Computed values

Crystal; Space group; Case; experimental value; Theory; Remark; Result
InP; -; -; volume 25.41 Å³/atom (diffraction); GGA-PBEsol; -; V/N 25.3 Å^3/atom
Al4P3As; R3m; -; -; GFN1-xTB (tight binding); without LO-TO splitting; highest optical phonon frequency at Γ 423 cm⁻¹
tetragonal KLaSn2O6; I-42m; ε_biax = -2.25% in the (001) plane; -; GGA-PBEsol; -; lattice strain Δd/d0 of the (001) planes 1.788 %
tetragonal Ag3In4; I4/mmm; uniaxial [001] strain of -1.5%; -; r2SCAN meta-GGA; -; avg. transverse strain εT 0.679 %